Calculated properties

1. C₆F₈O₄ (space group No. 2), at p = 6 GPa: CHGNet 0.3.0+D3(BJ) (machine-learned potential) minimum optical phonon frequency ω_min at the Γ point (imaginary modes negative) 76.10 cm-1
2. Ni₃Ti (space group No. 59): PET-OMat-S (machine-learned potential) volume per atom 11.7 Å3/atom; vs expt.: Ni3Ti (P63/mmc): volume 11.67 Å³/atom (diffraction)
3. O₃TiV (space group No. 221): PET-OMat-S (machine-learned potential) (remark: not the ground state; without LO-TO splitting) ω_max(Γ) 714 cm-1
4. AlB2-type B₂Hf: MGGAC N(E) within ~0.2 eV of EF 0.090 states/eV per atom
5. AsPdYb (space group No. 189), at p = 2 GPa: TASK (remark: doubtful: the pseudopotential, basis or grid may have caused an error) N(E) within ~0.2 eV of EF 0.458 states/eV per atom
6. Au₅Rh₃ (space group No. 119): rMS-RPBEl (remark: doubtful: it includes the strain energy of another functional's geometry) formation energy 0.16 eV/atom
7. GeLa₄P₂Se (space group No. 65): SG4 (remark: doubtful: it includes the strain energy of another functional's geometry) ΔE relative to the P2/m configuration 27.18 meV/atom
8. HfLa₃N₂ (space group No. 139): WC calculated energy gap 0.00 eV